{"compound": "tetragonal VZrN2", "space_group": "P4/mmm, #123", "system": "at 2.5 GPa", "method": "GGA-PBEsol", "cell parameter a [angstrom]": 3.076, "cell parameter along the c axis [angstrom]": 4.353, "theoretical density [g cm⁻³]": 6.862, "average nearest-neighbour interatomic distance [angstrom]": 2.175, "average of the 6 shortest interatomic distances from the Zr site [angstrom]": 2.175}
{"compound": "rhombohedral AlGa2LuS6", "space_group": "R3, #146", "system": "+1.5% biaxial strain in the (0001) plane", "method": "HSE06@PBE", "calculated Eg (direct) [eV]": 2.045}
{"compound": "monoclinic Pt3NbSSe7", "space_group": "Pm, #6", "method": "r²SCAN+D3(BJ)-ATM", "remark": "doubtful: it relaxed to a cell whose proportions differ from the given one's by over 8%", "calculated E_gap [eV]": 0.00}
{"compound": "hexagonal Al2AgMg", "space_group": "P-6m2, #187", "system": "at 6 GPa", "method": "GGA-PBE", "average DOS within approximately ±0.2 eV of the Fermi level [states/eV per atom]": 0.432, "Fermi-surface average of vF [10⁵ m/s]": 9.674}
{"compound": "cubic ZnMg3O4", "space_group": "Pm-3m, #221", "system": "-4.5% uniaxial strain along [111], other dimensions held", "method": "PET-OMat-S (machine-learned potential)", "total energy per atom referenced to zero strain [meV atom⁻¹]": 20.59, "uniaxial normal stress (compression negative) [GPa]": -15.27}
{"compound": "tetragonal TaAlBa2O6", "space_group": "P4/mmm, #123", "method": "PET-OMat-S (machine-learned potential)", "softest optical mode frequency at q = 0 (negative if unstable) [cm⁻¹]": 97.84}
{"compound": "PbTaNb2O6", "space_group": "Amm2", "method": "MACE-MPA-0 (machine-learned potential)", "remark": "without LO-TO splitting", "maximum zone-center phonon frequency (no LO-TO splitting) [cm⁻¹]": 649}
{"compound": "spinel Al2CdO4", "method": "MACE-MPA-0 (machine-learned potential)", "volume [Å³/atom]": 10.8}
{"compound": "orthorhombic GaCoKF6", "space_group": "Imma, #74", "method": "PBE+U", "largest local magnetic moment (spin contribution) [μ_B]": 2.790}
{"compound": "trigonal In4SbAs3", "space_group": "P3m1, #156", "system": "-0.8% biaxial strain in the (0001) plane", "method": "PBEsol0", "calculated E_gap [eV]": 0.74}
{"compound": "paraelectric SbSI", "method": "r²SCAN+D3(BJ)", "volume [Å³/atom]": 30.1, "experiment": "volume = 29.49 Å³/atom (diffraction)"}
{"compound": "hexagonal WO3", "space_group": "P6/mmm, #191", "system": "-0.5% uniaxial strain along [11-20]", "method": "GGA-PBE", "cell parameter along the c axis [angstrom]": 3.835, "theoretical density [g cm⁻³]": 6.274, "average nearest-neighbour interatomic distance [angstrom]": 1.917, "shortest W nearest-neighbour distance [angstrom]": 1.913, "distance from W to its farthest first-shell neighbor [angstrom]": 1.920, "mean transverse strain ε_trans [%]": 0.069, "experiment": "unstrained WO3 (P21/c): density = 7.3 g/cm³; unstrained WO3 (P6/mmm): a = 7.298, c = 3.899 Å (diffraction)"}
{"compound": "tetragonal Ca4CI4", "space_group": "I4/mmm, #139", "method": "GGA-PBE", "formation energy from the elements [eV per atom]": -1.11}
{"compound": "tetragonal HgF2", "space_group": "P42/mnm, #136", "method": "PBE+D3(BJ)", "cell parameter a [angstrom]": 5.038, "theoretical density [g cm⁻³]": 7.548}
{"compound": "2H-WS2", "method": "PET-OMAD-S (machine-learned potential)", "remark": "doubtful: it includes the strain energy of another functional's geometry", "formation energy from the elements [eV per atom]": -0.91, "experiment": "formation enthalpy = -259.4 kJ/mol (thermochemical tables)"}
{"compound": "tetragonal Nb3Ca2CsO10", "space_group": "P4/mmm, #123", "method": "GGA-PBE", "formation energy from the elements [eV per atom]": -2.77}